DFT results

crystal, space group, system, functional, remark, calculated band gap Eg [eV], experimental value
IrAl3, Cmcm, -, HSE12s, -, 0.00, -
ordered Cs0.5Li0.5I(001), P4/nmm, 10.5 Å thick, GW (G0W0@PBEsol), -, 5.63, -
CaLaCuGa, -, "(110) film, about 10 Å thick", HISS, -, 0.00, -
Mg3Au2In(101), P4/mmm, 9.5 Å thick, hybrid DFT (HSE06), -, 0.00, -
CdSiSb2(110), I-42d, 9.0 Å thick, HISS, -, 0.93, -
ordered Pb2CdS1.5Se1.5(010), C2/m, 6.2 Å thick, hybrid DFT (HSE06), "doubtful: the k-points may have missed a band edge, or a crossing of bands", 0.32, -
Ba4Sr2Ca3, C2/m, -, MS1, -, 0.00, -
InAl2P3, Cc, -, DFT (r2SCAN), -, 1.96, -
Ca3La4, -, "thin film exposing the (101) face, ~11 Å slab cut parallel to the {771} planes of the cubic parent structure", BLYP, -, 0.00, -
Li6VSbO8, P2, -, B1WC, -, 3.80, -
Tl2HgBr4(110), C2/m, 8.4 Å thick, hybrid DFT (HSE06), -, 3.83, -
wurtz-stannite Ag2CdSiS4, -, -, hybrid DFT (HSE06), -, 2.24, "band gap 2.56 eV (powder, diffuse reflectance)"